First-principles data

Experimentally, unstrained PbHfO3 (Pbam) has a volume of 14.12 Å³/atom (diffraction). At the CHGNet 0.3.0 (machine-learned potential) level, PbHfO3 (Pbam) (+0.5% uniaxial strain along [010]) shows a volume of 14 Å3/atom. According to PBE+D3(BJ), KNaO (#216) (15 GPa) has a volume of 14 Å3/atom. Experimentally, Ni (Fm-3m) has a volume of 10.94 Å³/atom (diffraction). At the GGA-PBEsol level, Ni (nickel) shows a volume of 10 Å3/atom. According to DFT-LDA, HgZnSSe (#123) has a volume of 19 Å3/atom. Measurements on VCoSi (Pnma) find a volume of 12.23 Å³/atom (293 K, diffraction). At the PET-OMAD-S (machine-learned potential) level, VCoSi (Pnma) shows a volume of 12 Å3/atom. At the GGA-PBE level, Ni3Ge2Si3As6 (#217) shows a volume of 18 Å3/atom. At the SevenNet-l3i5 (machine-learned potential) level, Pt8GeSi7 (#6) shows a volume of 16 Å3/atom. At the GGA-PBEsol level, SnCdS2 (P4/mmm) (+3% uniaxial strain along [100]) shows a volume of 22 Å3/atom. At the SevenNet-0 (machine-learned potential) level, SrCo2Ge2 (#139) shows a volume of 18 Å3/atom. At the MACE-MPA-0 (machine-learned potential) level, GaAlN2 (#156) shows a volume of 11 Å3/atom. Experimentally, MgLa (Pm-3m) has a volume of 31.29 Å³/atom (diffraction). At the WC level, CsCl-type MgLa shows a volume of 30 Å3/atom. In experiments on unstrained Ni3Fe (Pm-3m), the volume is 11.14 Å³/atom (diffraction). At the EAM (force field) level, Ni3Fe (#166) (+2% (0001) biaxial strain) shows a volume of 11 Å3/atom. Experimentally, Cu3Sn (Pmmn) has a volume of 14.05 Å³/atom (diffraction). According to GGA-PBE, Cu3Sn (#59) has a volume of 15 Å3/atom. According to DFT-LDA, ScBiAl2O6 (#146) has a volume of 10 Å3/atom. According to SevenNet-0+D3(BJ) (machine-learned potential), NaSb2NbO6 (P4mm) has a volume of 15 Å3/atom. According to GGA-PBEsol, In8P3As5 (#38) (Amm2 configuration, 42% heteroatomic pairs) has a volume of 27 Å3/atom. Experiment gives LiCl (Fm-3m) a volume of 17.00 Å³/atom (diffraction). At the GGA-PBEsol level, wurtzite lithium chloride shows a volume of 20 Å3/atom. At the MACE-MPA-0 (machine-learned potential) level, MgCdZn4O6 (#10) shows a volume of 11 Å3/atom. In the lab, LiGaSe2 (Pna21) shows a volume of 22.98 Å³/atom (diffraction). At the GGA-PBEsol level, LiGaSe2 (P-4m2) (Pm order with 67% unlike pairs) shows a volume of 23 Å3/atom. According to GGA-PBE, Mg2Zn3O5 (I-4m2) (at 12 GPa) has a volume of 11 Å3/atom. In experiments on Li2Se (Fm-3m), the volume is 18.05 Å³/atom (diffraction). At the GGA-PBEsol level, antifluorite Li2Se (Fm-3m) shows a volume of 18 Å3/atom. When unstrained GaP (F-43m) is measured, the volume is 20.24 Å³/atom (diffraction). According to PET-MAD-S 1.6 (machine-learned potential), wurtzite gallium phosphide (#186) (-1.5% (0001) biaxial strain) has a volume of 20 Å3/atom. According to GGA-PBE, HfZrO4 (Pc) (+3% biaxial strain in the (001) plane) has a volume of 12 Å3/atom. At the PET-MAD-S 1.6+D3(BJ) (machine-learned potential) level, ScAlN2 (#166) shows a volume of 10 Å3/atom.